Simulation summary

compound & symmetry & system & functional & remark & ΔH$_{f}$ [eV atom⁻¹] & measured \\
\hline
HfPbGeSiO$_{8}$ & P2 & - & GGA-PBEsol & - & -2.09 & - \\
Ti6AlSiC4 & P-6m2 & - & WC & - & -0.92 & - \\
TiNb2TaO8 & Pm & - & GGA-PBE & - & -2.70 & - \\
LaScAl$_{2}$O$_{6}$ & R32 & - & MACE-MPA-0 (machine-learned potential) & - & -3.35 & - \\
NiMn$_{3}$Te$_{4}$ & C2/m & - & optB88-vdW & doubtful: it includes the strain energy of another functional's geometry & 0.01 & - \\
Cd2SbI & P4/mmm & - & GGA-PBE & - & -0.14 & - \\
In$_{2}$GaP$_{3}$ & P3m1 & - & r²SCAN & - & -0.39 & - \\
In$_{4}$Al$_{2}$P$_{3}$As$_{3}$ & Pmm2 & - & r2SCAN+D3(BJ) & doubtful: it includes the strain energy of another functional's geometry & -0.44 & - \\
Na$_{3}$W$_{4}$O$_{12}$ & Im$\bar{3}$m & - & LDA & doubtful: it includes the strain energy of another functional's geometry & -2.58 & - \\
Ca$_{2}$ZnP$_{2}$ & I4/mmm & - & PBEsol+D3(BJ) & - & -0.78 & - \\
rock-salt stannous selenide & - & - & SCAN & doubtful: it includes the strain energy of another functional's geometry & -0.35 & SnSe (Pnma): formation enthalpy = -88.6 kJ/mol \\
inverse perovskite lithium strontium hydride & Pm$\bar{3}$m & - & LDA & - & -0.69 & - \\
Ni2Fe2N & P4/mmm & - & SevenNet-0 (machine-learned potential) & - & -0.06 & - \\
Cs$_{3}$TlCl$_{6}$ & Fm$\bar{3}$m & - & MACE-MPA-0 (machine-learned potential) & - & -1.60 & - \\
Sr$_{2}$PbSnF$_{8}$ & P4mm & - & PBE+D3(BJ) & - & -3.10 & - \\
BiSbS$_{3}$ & Cm & - & MACE-MPA-0 (machine-learned potential) & doubtful: it includes the strain energy of another functional's geometry & -0.23 & - \\
Li$_{2}$Hf$_{2}$O$_{5}$ & P4/mmm & - & MACE-MPA-0 (machine-learned potential) & - & -2.91 & - \\
K$_{4}$ScTaCl$_{12}$ & R$\bar{3}$m & - & GGA-PBE & - & -2.02 & - \\
VSnS$_{4}$ & - & two-dimensional crystal & GGA-PBE & doubtful: it includes the strain energy of another functional's geometry & -0.51 & - \\
ilmenite-type lithium metaniobate & - & - & GGA-PBEsol & - & -2.65 & LiNbO3 (rhombohedral, R3c): formation enthalpy = -1342 kJ/mol (powder, 298 K, oxide melt solution calorimetry with thermochemical cycle) \\
TaLiS$_{2}$ & P6$_{3}$/mmc & - & GGA-PBEsol & - & -1.12 & - \\
Cd$_{2}$BiCl & R3m & - & PW91 & doubtful: it includes the strain energy of another functional's geometry & -0.27 & - \\
Cs2TiCl4Br2 & Imm2 & - & r²SCAN & doubtful: it includes the strain energy of another functional's geometry & -2.05 & - \\
ReFe$_{3}$N & Pm$\bar{3}$m & - & optB88-vdW & doubtful: it includes the strain energy of another functional's geometry & 0.05 & - \\
Ga$_{4}$PAs$_{2}$Sb & Amm2 & - & PET-OMat-S (machine-learned potential) & - & -0.26 & - \\
GeInSbSe$_{4}$ & R3m & - & r²SCAN & doubtful: it includes the strain energy of another functional's geometry & -0.19 & - \\
Sb$_{4}$Al$_{2}$P$_{3}$As$_{3}$ & P3m1 & - & GGA-PBE & - & 0.00 & - \\
BaSrSb$_{4}$O$_{12}$ & P2/m & - & vdW-DF2 & doubtful: it includes the strain energy of another functional's geometry & -1.77 & - \\
NbWC2 & Pmm2 & - & r²SCAN & - & -0.21 & - \\
AgPtAu$_{2}$ & P$\bar{6}$m2 & - & GGA-PBE & - & 0.00 & - \\
ScAuZn & Cmcm & - & GGA-PBEsol & - & -0.64 & - \\
Mn3PbSO8 & Fdd2 & - & PBE+U & - & -1.58 & - \\